Computed values

YAuO2 [P63/mmc], +1.5% uniaxial strain along [11-20]
functional: GGA-PBEsol
length of lattice vector c: 11.91 Å
density ρ: 8.102 g/cm³
mean nearest-neighbour (NN) spacing: 2.069 Å
minimum first-shell distance around Y: 2.262 Å
longest Y bond length in the first coordination shell: 2.276 Å
⟨ε⊥⟩: -0.371 %

chalcopyrite GaCuTe2, +3% uniaxial deformation along [100]
functional: HSE06 hybrid DFT
length of lattice vector c: 11.91 Å
density ρ: 5.777 g/cm³
mean nearest-neighbour (NN) spacing: 2.618 Å
minimum first-shell distance around Te: 2.607 Å
longest Te bond length in the first coordination shell: 2.650 Å
⟨ε⊥⟩: -0.985 %
lab value: unstrained GaCuTe2 (chalcopyrite, I-42d): a = 6.013, c = 11.93 Å (298 K), density 5.99 g/cm³

Cd4Mg3S2Se5 [R3m], +1.2% biaxial strain in the (11-20) plane
functional: HSE06 hybrid DFT
length of lattice vector c: 67.96 Å
density ρ: 5.438 g/cm³
mean nearest-neighbour (NN) spacing: 2.748 Å
minimum first-shell distance around S: 2.661 Å
longest S bond length in the first coordination shell: 2.800 Å
strain component in the direction normal to (11-20): -0.799 %

Chevrel-phase Mo6US8, under biaxial strain of +1% in the (10-10) plane
functional: GGA-PBEsol
length of lattice vector c: 11.43 Å
density ρ: 6.832 g/cm³
mean nearest-neighbour (NN) spacing: 2.427 Å
minimum first-shell distance around U: 2.753 Å
longest U bond length in the first coordination shell: 2.914 Å
strain component in the direction normal to (10-10): -0.881 %
lab value: unstrained Mo6US8 (rhombohedral, R-3): a = 9.05, c = 11.32 Å (hexagonal axes)

Tl2O [#166], +1.5% uniaxial deformation along [11-20]
functional: r2SCAN+D3(BJ)
length of lattice vector c: 38.18 Å
density ρ: 10.23 g/cm³
mean nearest-neighbour (NN) spacing: 2.520 Å
minimum first-shell distance around Tl: 2.520 Å
longest Tl bond length in the first coordination shell: 2.548 Å
⟨ε⊥⟩: -0.526 %
lab value: unstrained Tl2O (rhombohedral, R-3m): density 10.36 g/cm³; unstrained Tl2O (trigonal, R-3m): a = 3.516, c = 37.67 Å

3R graphite (C), +1.5% uniaxial deformation along [11-20]
functional: r2SCAN+rVV10
length of lattice vector c: 10.04 Å
density ρ: 2.251 g/cm³
mean nearest-neighbour (NN) spacing: 1.418 Å
minimum first-shell distance around C: 1.418 Å
longest C bond length in the first coordination shell: 1.432 Å
⟨ε⊥⟩: -0.052 %
lab value: unstrained C (graphite β, rhombohedral, R-3m): a = 2.461, c = 10.064 Å (298 K); unstrained C (lonsdaleite (hexagonal diamond), P63/mmc): density 3.51 g/cm³ (calculated density)

L11 PtCu [R-3m], -0.8% biaxial strain in the (10-10) plane
functional: r2SCAN meta-GGA
length of lattice vector c: 12.70 Å
density ρ: 15.87 g/cm³
mean nearest-neighbour (NN) spacing: 2.634 Å
minimum first-shell distance around Pt: 2.634 Å
longest Pt bond length in the first coordination shell: 2.727 Å
strain component in the direction normal to (10-10): 0.725 %
lab value: unstrained PtCu (hongshiite, R-3m): density 15.63 g/cm³; unstrained PtCu (L1_1 (rhombohedral, ordered), R-3m): a = 2.7, c = 12.9 Å

ZrS [P4/nmm], -2% uniaxial strain along [100]
functional: r2SCAN meta-GGA
length of lattice vector c: 5.584 Å
density ρ: 5.701 g/cm³
mean nearest-neighbour (NN) spacing: 2.618 Å
minimum first-shell distance around Zr: 2.618 Å
longest Zr bond length in the first coordination shell: 2.885 Å
⟨ε⊥⟩: 0.886 %
lab value: unstrained ZrS (P4/nmm): a = 3.55, c = 6.31 Å (diffraction)

D019 Ir3W, under biaxial strain of +1.6% in the (11-20) plane
functional: r2SCAN meta-GGA
length of lattice vector c: 4.475 Å
density ρ: 21.26 g/cm³
mean nearest-neighbour (NN) spacing: 2.729 Å
minimum first-shell distance around W: 2.733 Å
longest W bond length in the first coordination shell: 2.791 Å
strain component in the direction normal to (11-20): -0.975 %
lab value: unstrained Ir3W (P63/mmc): a = 5.499, c = 4.394 Å (powder, time-of-flight neutron diffraction)

MoCo3Si4 [R3], +3% biaxial strain in the (10-10) plane
functional: r2SCAN meta-GGA
length of lattice vector c: 8.259 Å
density ρ: 6.556 g/cm³
mean nearest-neighbour (NN) spacing: 2.313 Å
minimum first-shell distance around Mo: 2.395 Å
longest Mo bond length in the first coordination shell: 2.895 Å
strain component in the direction normal to (10-10): -2.319 %

GaRu2Mn [#166], under biaxial strain of -1.5% in the (10-10) plane
functional: r2SCAN meta-GGA
length of lattice vector c: 10.15 Å
density ρ: 10.47 g/cm³
mean nearest-neighbour (NN) spacing: 2.537 Å
minimum first-shell distance around Ga: 2.538 Å
longest Ga bond length in the first coordination shell: 2.593 Å
strain component in the direction normal to (10-10): 0.982 %

Bi2CN2O2 [#164], under biaxial strain of +1.2% in the (10-10) plane
functional: HSE06 hybrid DFT
length of lattice vector c: 8.289 Å
density ρ: 7.397 g/cm³
mean nearest-neighbour (NN) spacing: 1.834 Å
minimum first-shell distance around N: 1.227 Å
longest N bond length in the first coordination shell: 1.227 Å
strain component in the direction normal to (10-10): -1.342 %

Al3Ga4P6As [#160], under biaxial strain of +1% in the (10-10) plane
functional: r2SCAN meta-GGA
length of lattice vector c: 67.22 Å
density ρ: 3.511 g/cm³
mean nearest-neighbour (NN) spacing: 2.378 Å
minimum first-shell distance around As: 2.412 Å
longest As bond length in the first coordination shell: 2.468 Å
strain component in the direction normal to (10-10): -0.574 %

C40 NbSi2 [#180], under biaxial strain of +1.5% in the (10-10) plane
functional: r2SCAN meta-GGA
length of lattice vector c: 6.674 Å
density ρ: 5.539 g/cm³
mean nearest-neighbour (NN) spacing: 2.605 Å
minimum first-shell distance around Nb: 2.638 Å
longest Nb bond length in the first coordination shell: 2.863 Å
strain component in the direction normal to (10-10): -0.547 %
lab value: unstrained NbSi2 (CrSi2 type, P6222): a = 4.791, c = 6.588 Å, density 5.652 g/cm³ (X-ray)

NaGaS2 [I-42d]
functional: GGA-PBEsol
remark: doubtful
length of lattice vector c: 8.970 Å

Rb2LaReN4 [I-4]
functional: r2SCAN meta-GGA
remark: doubtful: two programs disagree under PBEsol
length of lattice vector c: 8.513 Å